{"compound": "tetragonal iron(II) sulphate", "space_group": "I-4", "method": "r2SCAN+U", "largest atom-resolved magnetic moment [μ_B]": 3.37, "net magnetization [T]": 0.00, "energy gain of the FM state over the most stable alternative spin configuration [meV per magnetic atom]": -3, "observed": "FeSO4 (orthorhombic, Cmcm): ordered moment = 4.1 μB (for Fe, 4.2 K)"}
{"compound": "rhombohedral Mn3Rh4As", "space_group": "R-3m", "method": "r2SCAN+rVV10", "largest atom-resolved magnetic moment [μ_B]": 3.98, "net magnetization [T]": 1.48, "absolute DOS spin polarization at E_F [%]": 91, "energy gain of the FM state over the most stable alternative spin configuration [meV per magnetic atom]": 25}
{"compound": "Mn4Ni3Sb4", "space_group": "P-43m", "method": "PBE", "largest atom-resolved magnetic moment [μ_B]": 3.65, "net magnetization [T]": 0.92, "absolute DOS spin polarization at E_F [%]": 48, "energy gain of the FM state over the most stable alternative spin configuration [meV per magnetic atom]": 107}
{"compound": "tetragonal chromium dichloride", "space_group": "P4/mbm", "method": "r2SCAN", "largest atom-resolved magnetic moment [μ_B]": 3.37, "net magnetization [T]": 0.00, "energy gain of the FM state over the most stable alternative spin configuration [meV per magnetic atom]": -19, "observed": "CrCl2 (distorted rutile, Pnnm): ordered moment = 3.86 μB (for Cr)"}
{"compound": "tetragonal Ti2Cu3", "space_group": "P4/nmm", "method": "PBE", "largest atom-resolved magnetic moment [μ_B]": 0.31, "net magnetization [T]": 0.00, "absolute DOS spin polarization at E_F [%]": 0.0, "energy gain of the FM state over the most stable alternative spin configuration [meV per magnetic atom]": -3}
{"compound": "monoclinic thallium nickelate", "space_group": "P21/c", "method": "r2SCAN+U", "largest atom-resolved magnetic moment [μ_B]": 1.55, "net magnetization [T]": 0.22, "energy gain of the FM state over the most stable alternative spin configuration [meV per magnetic atom]": 10}
{"compound": "hexagonal Ba2FeRuO6", "space_group": "P63mc", "method": "r2SCAN", "largest atom-resolved magnetic moment [μ_B]": 3.68, "net magnetization [T]": 0.17, "energy gain of the FM state over the most stable alternative spin configuration [meV per magnetic atom]": -134}
{"compound": "rhombohedral AgCoCl3", "space_group": "R-3c", "method": "r2SCAN", "largest atom-resolved magnetic moment [μ_B]": 2.56, "net magnetization [T]": 0.00, "energy gain of the FM state over the most stable alternative spin configuration [meV per magnetic atom]": -66}
{"compound": "spinel ZnFe2O4", "space_group": "Fd-3m", "method": "r2SCAN+U", "largest atom-resolved magnetic moment [μ_B]": 4.01, "net magnetization [T]": 0.00, "energy gain of the FM state over the most stable alternative spin configuration [meV per magnetic atom]": -6, "observed": "ordered moment = 4 μB (spinel, for Fe, extrapolated to 0 K); ZnFe2O4 (spinel, Fd-3m): saturation magnetisation = 0.319 T (film, nanostructure, sputtered, annealed 200 C in air, nanocrystalline, cation-disordered, field in plane)"}
{"compound": "orthorhombic LiCrTcO4", "space_group": "Imm2", "method": "r2SCAN", "largest atom-resolved magnetic moment [μ_B]": 2.38, "net magnetization [T]": 0.00, "energy gain of the FM state over the most stable alternative spin configuration [meV per magnetic atom]": -107}
{"compound": "monoclinic KTi2VO6", "space_group": "C2/m", "method": "r2SCAN+rVV10", "remark": "the magnetic order is undecided", "largest atom-resolved magnetic moment [μ_B]": 1.43, "net magnetization [T]": 0.18, "energy gain of the FM state over the most stable alternative spin configuration [meV per magnetic atom]": 0.0}
{"compound": "orthorhombic MnVF4", "space_group": "Cmmm", "method": "PBE", "largest atom-resolved magnetic moment [μ_B]": 4.18, "net magnetization [T]": 0.30, "energy gain of the FM state over the most stable alternative spin configuration [meV per magnetic atom]": -38.4}
{"compound": "monoclinic TiMoBr2Cl4", "space_group": "P2/c", "method": "r2SCAN+U+rVV10", "largest atom-resolved magnetic moment [μ_B]": 2.15, "net magnetization [T]": 0.00, "energy gain of the FM state over the most stable alternative spin configuration [meV per magnetic atom]": -3}
{"compound": "LiFeSi2O6", "space_group": "P-4", "method": "r2SCAN+U", "largest atom-resolved magnetic moment [μ_B]": 3.80, "net magnetization [T]": 0.00, "energy gain of the FM state over the most stable alternative spin configuration [meV per magnetic atom]": -6}
{"compound": "MoPt2Al7", "space_group": "P4mm", "method": "r2SCAN", "largest atom-resolved magnetic moment [μ_B]": 0.75, "net magnetization [T]": 0.00, "absolute DOS spin polarization at E_F [%]": 0.0, "energy gain of the FM state over the most stable alternative spin configuration [meV per magnetic atom]": -4}
{"compound": "orthorhombic manganous oxide", "space_group": "Cmmm", "method": "r2SCAN+U", "largest atom-resolved magnetic moment [μ_B]": 4.24, "net magnetization [T]": 0.00, "energy gain of the FM state over the most stable alternative spin configuration [meV per magnetic atom]": -94, "observed": "MnO (Fm-3m): ordered moment = 4.58 μB (for Mn)"}
{"compound": "orthorhombic Rb3Np4O13", "space_group": "Cmcm", "method": "r2SCAN", "largest atom-resolved magnetic moment [μ_B]": 1.62, "net magnetization [T]": 0.00, "energy gain of the FM state over the most stable alternative spin configuration [meV per magnetic atom]": -8.5}
{"compound": "monoclinic cobalt(III) phosphate", "space_group": "Cc", "method": "r2SCAN+U", "largest atom-resolved magnetic moment [μ_B]": 2.90, "net magnetization [T]": 0.00, "energy gain of the FM state over the most stable alternative spin configuration [meV per magnetic atom]": -14, "observed": "CoPO4 (Pnma): ordered moment = 3.1 μB (for Co, neutron powder diffraction)"}
{"compound": "β-molybdenum(III) chloride", "method": "r2SCAN+rVV10", "largest atom-resolved magnetic moment [μ_B]": 1.62, "net magnetization [T]": 0.00}
{"compound": "hexagonal MoFeP", "space_group": "P-62m", "method": "r2SCAN", "largest atom-resolved magnetic moment [μ_B]": 1.76, "absolute DOS spin polarization at E_F [%]": 0.0}
{"compound": "monoclinic Li2Mo3F12", "space_group": "P21/c", "method": "r2SCAN+U", "largest atom-resolved magnetic moment [μ_B]": 1.64, "net magnetization [T]": 0.00, "energy gain of the FM state over the most stable alternative spin configuration [meV per magnetic atom]": -6.8}
{"compound": "cubic NaMn3O4", "space_group": "Pm-3m", "method": "PBE+U", "largest atom-resolved magnetic moment [μ_B]": 4.16, "net magnetization [T]": 0.61, "absolute DOS spin polarization at E_F [%]": 33, "energy gain of the FM state over the most stable alternative spin configuration [meV per magnetic atom]": -30}
{"compound": "K6Na3Rh2O9", "space_group": "P-1", "method": "r2SCAN", "largest atom-resolved magnetic moment [μ_B]": 1.32, "net magnetization [T]": 0.00, "energy gain of the FM state over the most stable alternative spin configuration [meV per magnetic atom]": -21}
{"compound": "monoclinic TiFe2NiSi3", "space_group": "C2/m", "method": "r2SCAN", "largest atom-resolved magnetic moment [μ_B]": 1.28, "net magnetization [T]": 0.00, "absolute DOS spin polarization at E_F [%]": 0.0, "energy gain of the FM state over the most stable alternative spin configuration [meV per magnetic atom]": -48.1}
{"compound": "alpha-nickel sulphide", "method": "r2SCAN+rVV10", "largest atom-resolved magnetic moment [μ_B]": 1.19, "net magnetization [T]": 0.00, "energy gain of the FM state over the most stable alternative spin configuration [meV per magnetic atom]": -255, "observed": "ordered moment = 1.45 μB (powder, for Ni, 4.2 K, neutron diffraction)"}
{"compound": "triclinic Mn2MoF7", "space_group": "P-1", "method": "r2SCAN+U", "largest atom-resolved magnetic moment [μ_B]": 4.08, "net magnetization [T]": 0.00, "energy gain of the FM state over the most stable alternative spin configuration [meV per magnetic atom]": -12}
{"compound": "monoclinic LiFeF4", "space_group": "Cm", "method": "r2SCAN+U", "largest atom-resolved magnetic moment [μ_B]": 3.92, "net magnetization [T]": 0.00, "energy gain of the FM state over the most stable alternative spin configuration [meV per magnetic atom]": -50}
{"compound": "tetragonal CuCd2O2Cl2", "space_group": "I4/mmm", "method": "r2SCAN+rVV10", "largest atom-resolved magnetic moment [μ_B]": 0.52, "net magnetization [T]": 0.00, "energy gain of the FM state over the most stable alternative spin configuration [meV per magnetic atom]": -100}
{"compound": "monoclinic Eu2O2Br", "space_group": "C2/m", "method": "r2SCAN+rVV10", "remark": "the magnetic order is undecided", "largest atom-resolved magnetic moment [μ_B]": 6.35, "net magnetization [T]": 1.49, "absolute DOS spin polarization at E_F [%]": 100, "energy gain of the FM state over the most stable alternative spin configuration [meV per magnetic atom]": 2}
{"compound": "monoclinic Co2Cl5", "space_group": "C2/m", "method": "r2SCAN+U+rVV10", "remark": "the magnetic order is undecided", "largest atom-resolved magnetic moment [μ_B]": 2.63, "net magnetization [T]": 0.00, "energy gain of the FM state over the most stable alternative spin configuration [meV per magnetic atom]": 0.0}
{"compound": "tetragonal Ba2RhN2", "space_group": "I4/mmm", "method": "r2SCAN", "largest atom-resolved magnetic moment [μ_B]": 0.39, "net magnetization [T]": 0.10, "absolute DOS spin polarization at E_F [%]": 100, "energy gain of the FM state over the most stable alternative spin configuration [meV per magnetic atom]": 17}
{"compound": "orthorhombic FeNiB2", "space_group": "Amm2", "method": "r2SCAN", "largest atom-resolved magnetic moment [μ_B]": 1.80, "net magnetization [T]": 0.00, "absolute DOS spin polarization at E_F [%]": 0.0, "energy gain of the FM state over the most stable alternative spin configuration [meV per magnetic atom]": -11}